Computed values

## Sr2Cr3As2O2 (space group I-4m2), at 12 GPa
r2SCAN results
density of states within about 0.2 eV of the Fermi level: 0.227 states/eV per atom
spin polarisation near the Fermi level: 2.78 %
largest spin moment on one atom: 3.158 μB
experiment: Sr2Cr3As2O2 (I4/mmm) at ambient pressure: ordered moment 2.68 μB (for Cr, neutron powder diffraction)

## Ta2W2Re (space group I4mm, no. 107)
HSE06 results
density of states within about 0.2 eV of the Fermi level: 0.271 states/eV per atom

## TiRuAl4 (space group Amm2, no. 38)
PBEsol results
density of states within about 0.2 eV of the Fermi level: 0.453 states/eV per atom
shear modulus (Hill average): 80.13 GPa
Young's modulus (Hill average): 200.2 GPa
Drude plasma energy (mean over directions): 3.970 eV
resistivity times mean free path, ρλ (mean over directions): 14.70 10⁻¹⁶ Ω m²
Poisson's ratio (Hill average): 0.249

## Ru2CuAl3 (space group P4/mmm, no. 123)
r2SCAN results
density of states within about 0.2 eV of the Fermi level: 0.315 states/eV per atom
Drude plasma energy (mean over directions): 5.249 eV
Drude plasma energy (in the basal plane): 5.774 eV
Drude plasma energy (along c): 3.996 eV
resistivity times mean free path, ρλ (mean over directions): 13.28 10⁻¹⁶ Ω m²
resistivity times mean free path, ρλ (in the basal plane): 10.96 10⁻¹⁶ Ω m²

## Al8Si (space group I4/mmm, no. 139)
rSCAN results
density of states within about 0.2 eV of the Fermi level: 0.383 states/eV per atom

## Ti3NbMoGa3 (space group P4mm, no. 99)
HSE06 results
density of states within about 0.2 eV of the Fermi level: 0.605 states/eV per atom

## TaCu5 (space group P4/mmm, no. 123)
r2SCAN results
density of states within about 0.2 eV of the Fermi level: 0.480 states/eV per atom
Drude plasma energy (mean over directions): 6.471 eV
Drude plasma energy (in the basal plane): 7.030 eV
Drude plasma energy (along c): 5.176 eV
resistivity times mean free path, ρλ (mean over directions): 7.974 10⁻¹⁶ Ω m²
resistivity times mean free path, ρλ (in the basal plane): 6.793 10⁻¹⁶ Ω m²

## B19 WIr (space group Pmma), +1.6% biaxial strain in the (001) plane, other dimensions held
HSE06 results
density of states within about 0.2 eV of the Fermi level: 0.497 states/eV per atom
mean Fermi velocity: 6.270 10⁵ m/s
energy relative to the unstrained cell: 21.29 meV/atom
mean in-plane stress, positive in tension: 13.87 GPa

## RhPtNiAl3 (space group P4mm)
SCAN results
density of states within about 0.2 eV of the Fermi level: 0.342 states/eV per atom

## NiAs-type IrSn (space group P6_3/mmc, no. 194)
LDA results
density of states within about 0.2 eV of the Fermi level: 0.377 states/eV per atom
mean Fermi velocity: 8.226 10⁵ m/s

## Sr2PdPtCd6 (space group Amm2, no. 38)
r2SCAN results
remark: doubtful
density of states within about 0.2 eV of the Fermi level: 0.470 states/eV per atom

## Ta4GeSi (space group I422, no. 97), at the lattice parameters of Hf4GeSi
SCAN+rVV10 results
density of states within about 0.2 eV of the Fermi level: 0.587 states/eV per atom

## W2Si3C5 (space group R3m, no. 160)
PBEsol results
density of states within about 0.2 eV of the Fermi level: 0.275 states/eV per atom
shear modulus (Hill average): 106.0 GPa
Young's modulus (Hill average): 276.9 GPa
elastic constant C11: 417.2 GPa
elastic constant C12: 138.4 GPa
elastic constant C13: 133.0 GPa

## Hf2Zr2N3 (space group I4/mmm, no. 139)
r²SCAN+rVV10 results
density of states within about 0.2 eV of the Fermi level: 0.442 states/eV per atom

## HfTi3CN3 (space group Pm-3m), on the lattice of HfZr3CN3
HSE06 results
density of states within about 0.2 eV of the Fermi level: 0.379 states/eV per atom

## Ti2W (space group Cmcm, no. 63)
HSEsol+SOC results
remark: doubtful: the k-mesh, or the interpolation on it, may be too coarse
density of states within about 0.2 eV of the Fermi level: 0.744 states/eV per atom